1. tetragonal CaLaSi<sub>4</sub> (space group I-4m2): anisotropic Eliashberg theory in PBEsol superconducting temperature by anisotropic Eliashberg theory 1.0 K
2. LiRhGa2 (space group Fm-3m): anisotropic Eliashberg theory in PBEsol superconducting temperature by anisotropic Eliashberg theory 3.7 K [expt.: superconducting temperature 2.4 K (by heat capacity and magnetic susceptibility, on a polycrystal)]
3. rock-salt SeTh: anisotropic Eliashberg theory in PBEsol superconducting temperature by anisotropic Eliashberg theory 0.0 K [expt.: superconducting temperature 1.7 K]
4. B19 Mg<sub>0.5</sub>Cd<sub>0.5</sub>: anisotropic Eliashberg theory in PBEsol superconducting temperature by anisotropic Eliashberg theory 0.0 K
5. La5AcIn2 (space group P4/mmm): anisotropic Eliashberg theory in PBEsol superconducting temperature by anisotropic Eliashberg theory 9.7 K
6. cubic Br<sub>3</sub>GaLa<sub>3</sub> (space group Pm-3m): anisotropic Eliashberg theory in PBEsol superconducting temperature by anisotropic Eliashberg theory 0.0 K
7. hexagonal Ca<sub>2</sub>N<sub>4</sub>TaW (space group P-6m2): anisotropic Eliashberg theory in PBEsol superconducting temperature by anisotropic Eliashberg theory 13.3 K
8. trigonal BiPtTe (space group P3m1): anisotropic Eliashberg theory in PBEsol superconducting temperature by anisotropic Eliashberg theory 1.0 K [expt.: BiPtTe (C2, Pa-3): superconducting temperature 1.15 K]
9. orthorhombic BaIn<sub>2</sub>Ir (space group Cmcm): anisotropic Eliashberg theory in PBEsol superconducting temperature by anisotropic Eliashberg theory 0.2 K
10. tetragonal AuInZr<sub>2</sub> (space group I4/mmm): anisotropic Eliashberg theory in PBEsol superconducting temperature by anisotropic Eliashberg theory 1.7 K
11. orthorhombic Ac<sub>3</sub>LaNi<sub>2</sub>Pd<sub>2</sub> (space group Pmm2): anisotropic Eliashberg theory in PBEsol superconducting temperature by anisotropic Eliashberg theory 0.5 K
12. rhombohedral CoLiSe<sub>4</sub>Ta (space group R3m): anisotropic Eliashberg theory in PBEsol superconducting temperature by anisotropic Eliashberg theory 8.4 K
13. Zr6N (space group P-31m): anisotropic Eliashberg theory in PBEsol superconducting temperature by anisotropic Eliashberg theory 7.7 K
14. rhombohedral Ba<sub>2</sub>Cu<sub>2</sub>Se (space group R-3m): anisotropic Eliashberg theory in PBEsol superconducting temperature by anisotropic Eliashberg theory 0.0 K
15. ZrNb7 (space group R-3m): anisotropic Eliashberg theory in PBEsol superconducting temperature by anisotropic Eliashberg theory 16.8 K
16. tetragonal CaH<sub>2</sub>Rh (space group P4/mmm): anisotropic Eliashberg theory in PBEsol superconducting temperature by anisotropic Eliashberg theory 0.0 K
17. cubic Te<sub>4</sub>Y<sub>3</sub> (space group Pm-3m): anisotropic Eliashberg theory in PBEsol superconducting temperature by anisotropic Eliashberg theory 0.0 K
18. trigonal Os<sub>2</sub>TcZr<sub>3</sub> (space group P-3m1): anisotropic Eliashberg theory in PBEsol superconducting temperature by anisotropic Eliashberg theory 0.0 K
19. LaN2 (space group C2/c): anisotropic Eliashberg theory in PBEsol superconducting temperature by anisotropic Eliashberg theory 0.7 K
20. tetragonal GaNaSi (space group P4/nmm): anisotropic Eliashberg theory in PBEsol superconducting temperature by anisotropic Eliashberg theory 0.4 K
21. hexagonal AlCaSi (space group P6<sub>3</sub>/mmc): anisotropic Eliashberg theory in PBEsol superconducting temperature by anisotropic Eliashberg theory 4.1 K [expt.: AlCaSi (phase not stated): superconducting temperature 7.8 K]
22. trigonal CuPSe<sub>3</sub> (space group P-31m): anisotropic Eliashberg theory in PBEsol superconducting temperature by anisotropic Eliashberg theory 6.3 K
23. orthorhombic Ba<sub>3</sub>Bi<sub>4</sub>Li<sub>4</sub> (space group Immm): anisotropic Eliashberg theory in PBEsol superconducting temperature by anisotropic Eliashberg theory 0.0 K
24. La4InAl3 (space group Amm2): anisotropic Eliashberg theory in PBEsol superconducting temperature by anisotropic Eliashberg theory 0.0 K
25. tetragonal Al<sub>2</sub>Ge<sub>2</sub>MoRe (space group P4mm): anisotropic Eliashberg theory in PBEsol superconducting temperature by anisotropic Eliashberg theory 0.0 K
26. La3AlCl3 (space group Pm-3m): anisotropic Eliashberg theory in PBEsol superconducting temperature by anisotropic Eliashberg theory 0.0 K
27. rhombohedral NOTi<sub>2</sub> (space group R-3m): anisotropic Eliashberg theory in PBEsol superconducting temperature by anisotropic Eliashberg theory 3.5 K
28. orthorhombic LaPb<sub>2</sub> (space group Cmmm): anisotropic Eliashberg theory in PBEsol superconducting temperature by anisotropic Eliashberg theory 0.4 K
29. YbMgGa4 (space group P-6m2): anisotropic Eliashberg theory in PBEsol superconducting temperature by anisotropic Eliashberg theory 0.0 K
30. orthorhombic CaCuH (space group Cmcm): anisotropic Eliashberg theory in PBEsol superconducting temperature by anisotropic Eliashberg theory 0.2 K
31. cubic BaO<sub>3</sub>Ta (space group Pm-3m): anisotropic Eliashberg theory in PBEsol superconducting temperature by anisotropic Eliashberg theory 0.0 K
32. Zr2NbCN2 (space group I4/mmm): anisotropic Eliashberg theory in PBEsol superconducting temperature by anisotropic Eliashberg theory 5.7 K